| Compound | Space group | Case | Method | Remark | Result | lab value |
|---|---|---|---|---|---|---|
| RbKCdO2 | I4mm | +3% biaxial strain in the (001) plane | revTPSS | doubtful | hole mass (harmonic mean over directions) 2.433 m_e | - |
| intermetallic ZrPt$_5$Ag$_2$ | I4/mmm, no. 139 | - | GGA-PBEsol | without LO-TO splitting | highest zone-center phonon frequency 204 cm-1 | - |
| BeSiN2 | P3m1 | - | r²SCAN | - | computed band gap 3.45 eV | - |
| intermetallic IrNi$_7$ | Fm$\bar{3}$m, no. 225 | uniaxial strain ε = -1.5% along [001] | r²SCAN | - | net magnetic moment 0.73 μB/atom | - |
| C$_3$H$_{20}$N$_4$Se$_{10}$ | Fmm2, no. 42 | - | LDA | - | mean electron effective mass 1.06 m_e | - |
| intermetallic CaAg$_2$ | Imma, no. 74 | +2% (001) biaxial strain | CHGNet 0.3.0 (machine-learned potential) | - | volume 24.0 Å³/atom | unstrained CaAg2 (Imma): volume = 23.05 Å³/atom (diffraction) |
| BCTa$_4$ | P4/mbm, no. 127 | - | HSE | - | density of states within about 0.4 eV of the Fermi level 0.365 states/eV per atom | - |
| silver titanium telluride Ag$_4$TiTe$_4$ | I$\bar{4}$2m, no. 121 | - | PET-OMat-S (machine-learned potential) | - | formation energy -0.29 eV/atom | - |
| Cu$_2$GeSe$_8$SiTl$_2$ | C2, no. 5 | - | HSE | - | computed smallest direct gap 1.195 eV | - |
| Sc3Fe2Mn6Ni | R-3m | - | PBEsol+DMFT | - | computed band gap 0.00 eV | - |
| lead fluoride PbF$_4$ | C2/c, no. 15 | - | HSE06+D3 | - | density 7.637 g/cm³; mean distance to the nearest neighbour 2.092 Å; lattice constant a 6.825 Å; lattice constant b 5.056 Å; β of the conventional cell 93.84 °; mean distance from the Pb site to its 4 nearest neighbours 2.092 Å | PbF4 (I4/mmm): density = 6.7 g/cm³ |
| intermetallic MoCo$_5$ | Cmmm, no. 65 | - | r²SCAN | - | longitudinal speed of sound in a polycrystal 6.021 km/s; transverse speed of sound in a polycrystal 3.281 km/s; elastic Debye temperature 484.9 K | - |
| LiRuPb2O6 | R3 | - | GGA-PBEsol | doubtful: two programs disagree under PBEsol | net magnetic moment 0.06 μB/atom | - |
| C$_{16}$H$_{22}$O$_8$ | P$\bar{1}$, no. 2 | under 3 GPa pressure | PET-OMat-S+D3(BJ) (machine-learned potential) | - | volume 7.9 Å³/atom | C16H22O8 (P-1) at ambient pressure: volume = 9.77 Å³/atom (293 K, diffraction) |
| Na$_2$PbSe$_4$Si | I$\bar{4}$2m, no. 121 | - | vdW-DF-C09 | doubtful: it includes the strain energy of another functional's geometry | formation energy -0.68 eV/atom | - |
| HfTi2B4 | Immm | - | HSE | - | lowest optical phonon at the zone centre (negative if imaginary) 214.4 cm⁻¹ | - |
| anti-CdCl2-type Cs$_2$O | - | -1.5% (0001) biaxial strain | r2SCAN+D3(BJ) | - | lowest optical phonon at the zone centre (negative if imaginary) 54.54 cm⁻¹ | - |
| C$_6$H$_7$NO$_3$ | P2$_1$/m, no. 11 | under 3 GPa pressure | r2SCAN+D3(BJ) | without LO-TO splitting | highest zone-center phonon frequency 3278 cm-1 | - |
| SnMo2S5Te | P3m1 | - | HSE06+D3(BJ) | doubtful: it includes the strain energy of another functional's geometry | formation energy -0.56 eV/atom | - |
| In3Al2N3As2 | Cm | - | AM05 | - | volume 17.7 Å³/atom | - |
| MgS$_3$Se$_2$Zn$_4$ | R3m, no. 160 | - | vdW-DF-cx | - | hole mass (harmonic mean over directions) 0.384 m_e | - |
| AsBaO$_3$ | Fm$\bar{3}$m, no. 225 | - | HSE | - | formation energy -1.90 eV/atom | - |
| Ta6PdSn | P3 | - | r²SCAN | - | density 15.21 g/cm³; mean distance to the nearest neighbour 2.664 Å; lattice constant a 7.412 Å; lattice constant c 9.021 Å; mean distance from the Ta site to its first shell of neighbours 3.009 Å | - |
| Bi$_2$O$_9$Si$_3$ | P6$_3$/m, no. 176 | -1.5% (10$\bar{1}$0) biaxial strain | r²SCAN | - | hole mass (harmonic mean over directions) 1.740 m_e; energy relative to the unstrained cell 3.352 meV/atom; mean in-plane stress, positive in tension -2.310 GPa | - |
| Ga2TeSe2 | P1 | +2.4% biaxial strain in the (001) plane, other dimensions held | r²SCAN | - | hole mass (harmonic mean over directions) 0.399 m_e; energy relative to the unstrained cell 6.552 meV/atom; mean in-plane stress, positive in tension 1.589 GPa | - |
| vanadium palladium telluride VPd$_5$Te | P4/mmm, no. 123 | uniaxial strain ε = +1.5% along [001] | GGA-PBEsol | - | net magnetic moment 0.00 μB/atom | - |
| iron germanide Fe$_5$Ge$_2$ | C2/m, no. 12 | spin-paired calculation | MS-PBEl | doubtful: it includes the strain energy of another functional's geometry | energy relative to the ferromagnetic start 409.1 meV per Fe atom | - |
| Co$_4$MoRhRuTa | Amm2, no. 38 | - | r²SCAN | - | volume 12.4 Å³/atom | - |
| strontium silver tin selenide SrAg$_2$SnSe$_4$ | I$\bar{4}$2m, no. 121 | lattice parameters set to CaAg$_2$SnSe$_4$ values | r²SCAN | - | mean distance to the nearest neighbour 2.608 Å; mean distance from the Sr site to its 4 nearest neighbours 2.985 Å | - |
| AlB2-type MnB2 | P6/mmm | - | GGA-PBEsol | not the ground state | bulk modulus 286 GPa | bulk modulus = 169.9 GPa (powder, X-ray diffraction in a diamond anvil cell) |
| titanium gallium nitride Ti$_2$GaN | R$\bar{3}$m, no. 166 | - | MACE-MPA-0 (machine-learned potential) | - | elastic constant C44 68.20 GPa; Poisson's ratio (Hill average) 0.267; longitudinal speed of sound in a polycrystal 6.675 km/s; transverse speed of sound in a polycrystal 3.767 km/s; elastic Debye temperature 528.8 K | - |
| intermetallic V$_6$RuCo | Pm$\bar{3}$, no. 200 | - | PET-OMat-S (machine-learned potential) | - | volume 13.1 Å³/atom | - |